BaIn2O4 [I41/amd, #141]
functional: r2SCAN meta-GGA
static ε_r: 10.7

ordered KTe0.5Se1.5 [Cc, #9]
functional: r2SCAN meta-GGA
remark: doubtful: it relaxed to a cell whose proportions differ from the given one's by over 8%
static ε_r: 7.0

NaLiH4O2BrI [Pm, #6], under an applied pressure of 2 GPa
functional: DFT-LDA
static ε_r: 8.0

monoclinic ZrMo2O8 [C2/c, #15], under uniaxial strain of +2% in the [100] direction
functional: DFT (PBEsol)
static ε_r: 14.4

Li2TiN2 [P-3m1, #164], under uniaxial strain of -1.2% in the [1-100] direction
functional: DFT (PBEsol)
static ε_r: 97.5

tetragonal perovskite SrHfO3
functional: r2SCAN meta-GGA
remark: doubtful: two programs disagree under PBEsol
static ε_r: 34.3
measured: SrHfO3 (Pnma): static permittivity = 28 (single crystal)

MgZnCdSnSe4 [I-4, #82]
functional: DFT (PBEsol)
static ε_r: 12.3

BaPdO3 [P63mc, #186], +2.4% [11-20] uniaxial strain, lateral dimensions fixed
functional: DFT (PBEsol)
static ε_r: 15.6

BeAg2TiS4 [I-42m]
functional: r2SCAN+D3(BJ)
static ε_r: 11.1

Cd2AlPN4 [Pmn21, #31]
functional: r2SCAN meta-GGA
static ε_r: 10.7

PbCd2S3 [Imm2, #44]
functional: DFT (PBEsol)
static ε_r: 11.2

Ga4AlBN6 [R3, #146], under uniaxial strain of +1% in the [0001] direction
functional: r2SCAN meta-GGA
static ε_r: 10.0

KGaSnS4 [I-4, #82], (001) biaxial strain, ε = +1.5%
functional: DFT (PBEsol)
static ε_r: 8.2

La2Bi2O4SeS [Pm, #6]
functional: r2SCAN+D4
static ε_r: 25.1

Sr2ZnTe2F2 [P-4m2]
functional: DFT (PBEsol)
static ε_r: 12.6

GaS [Pnnm], +2% uniaxial strain along [100], other dimensions held
functional: r2SCAN meta-GGA
static ε_r: 10.3
measured: unstrained GaS (P63/mmc): static permittivity = 8.63 (average over crystal directions)

Lu2Ge2O7 [C2/m, #12]
functional: r2SCAN meta-GGA
static ε_r: 13.5

Ag2ZnGeS4 [Pc, #7]
functional: DFT (PBEsol)
remark: doubtful
static ε_r: 10.1

RbHS [I4/m, #87]
functional: r2SCAN+D3(BJ)
static ε_r: 7.1

Mg2BeHgZn2TeS5 [P1]
functional: DFT (PBEsol)
static ε_r: 10.0

InWN3 [R3c, #161], at the lattice parameters of YWN3
functional: DFT (PBEsol)
static ε_r: 52.3

Sr2RuH6 [Fm-3m, #225], (001) biaxial strain, ε = +2%
functional: r2SCAN+D3(BJ)-ATM
static ε_r: 10.1

Mg2LiAlSe4 [Cm, #8]
functional: r2SCAN meta-GGA
static ε_r: 7.2

ordered Sn0.75Ge0.25Se2 [C2, #5]
functional: DFT (PBEsol)
remark: doubtful
static ε_r: 13.7